Calculated properties

We ran LDA on Mo2SSe3 [P-3m1] and found that its calculated band gap is 0.35 eV. When Hf2O6PbSr [No. 123] is calculated with HSEsol, the calculated smallest direct gap is 4.552 eV. When Cd4Mg2SeTe5 [No. 25] is calculated with PET-MAD-S 1.6 (machine-learned potential), the lowest optical phonon at the zone centre (negative if imaginary) is 24.23 cm⁻¹. We ran LDA on ZnTe (zinc telluride) (+1.2% isotropic strain within the (001) plane) and found that its volume is 27.0 Å³ per atom. Experimentally, unstrained ZnTe (F-43m) has a volume of 28.22 Å³/atom (diffraction). We ran GGA-PBEsol on In9KNi2 [No. 191] (-2% isotropic strain within the (11-20) plane) and found that its lattice constant a is 8.607 Å, its lattice constant c is 4.219 Å, its density is 7.166 g/cm³, its mean distance to the nearest neighbour is 2.768 Å, its shortest distance from K to its first shell of neighbours is 3.691 Å and its longest distance from K to its first shell of neighbours is 4.426 Å. In experiments on unstrained In9KNi2 (P6/mmm), a = 8.791, c = 4.238 Å (293 K, diffraction). We ran GW (G0W0@PBE) on NaCl-type barium telluride and found that its calculated smallest direct gap is 2.941 eV. When AlBGa2N4 [No. 8] is calculated with MS2, the calculated band gap is 2.84 eV. We ran PET-OMAD-S+D3(BJ) (machine-learned potential) on As5Ga6P [No. 156] (+1.2% isotropic strain within the (10-10) plane) and found that its energy relative to the unstrained cell is 2.779 meV/atom and its mean in-plane stress, positive in tension is 1.683 GPa. When Al4CuRh [No. 97] is calculated with GGA-PBE, the density of states within about 0.2 eV of the Fermi level is 0.399 states/eV per atom, the Drude plasma energy (mean over directions) is 6.344 eV, the Drude plasma energy (in the basal plane) is 6.766 eV, the Drude plasma energy (along c) is 5.401 eV, the resistivity times mean free path, ρλ (mean over directions) is 9.749 10⁻¹⁶ Ω m² and the resistivity times mean free path, ρλ (in the basal plane) is 8.828 10⁻¹⁶ Ω m². We ran GGA-PBEsol on CuIn2 [No. 38] and found that its calculated band gap is 0.00 eV. We ran PBE+D3(BJ) on In4TeSeS2 [P3m1] and found that its formation energy is -0.46 eV per atom. We ran r²SCAN on a two-dimensional structure of CSSiSr (remark: doubtful) and found that its density of states within about 0.2 eV of the Fermi level is 0.472 states/eV per atom. We ran optB88-vdW on HfS3SeZr [No. 156] (+3.6% isotropic strain within the (0001) plane) and found that its volume is 24.3 Å³ per atom. We ran GGA-PBE on AgB4Rh3 [No. 25] and found that its density of states within about 0.2 eV of the Fermi level is 0.612 states/eV per atom. We ran LDA on CCrTaW [No. 164] (ε = +2.4% along [0001], all other strain components zero) and found that its mean distance to the nearest neighbour is 2.267 Å, its shortest distance from Cr to its first shell of neighbours is 2.640 Å and its longest distance from Cr to its first shell of neighbours is 2.974 Å. We ran SCAN on K2CaC2O6 [R-3m] (-0.5% biaxial strain in the (0001) plane) and found that its volume is 13.5 Å³ per atom. Experimentally, unstrained K2CaC2O6 (R-3m) has a volume of 13.83 Å³/atom (diffraction). We ran GGA-PBE on Ga2InN4Sc [No. 160] and found that its volume is 11.0 Å³ per atom. We ran GGA-PBE on ScGa2AlO6 [R3] and found that its elastic constant C33 is 298.6 GPa, its elastic constant C44 is 77.45 GPa, its Poisson's ratio (Hill average) is 0.302, its longitudinal speed of sound in a polycrystal is 7.827 km/s, its transverse speed of sound in a polycrystal is 4.171 km/s and its elastic Debye temperature is 640.8 K. When SiO2 (silica) [No. 180] is calculated with rSCAN (remark: doubtful: it includes the strain energy of another functional's geometry), the energy relative to the Ama2 structure is 5.93 meV/atom. We ran WC on NiRu [No. 123] (at the lattice parameters of NiFe) and found that its magnetic moment is 0.00 μB per atom. When a two-dimensional structure of S4SnV (at the lattice parameters of NbSnS4) is calculated with r²SCAN, the magnetic moment is 0.17 μB per atom. When a two-dimensional structure of GaIn3SSe3 (isotropic in-plane strain of +2.4%) is calculated with GLLB-SC, the electron effective mass is 0.21 electron masses. When AuNiPb4 [No. 97] is calculated with GGA-PBEsol, the density of states within about 0.2 eV of the Fermi level is 0.559 states/eV per atom. We ran HSE on O6Pb2RuZr [No. 123] and found that its calculated band gap is 0.00 eV.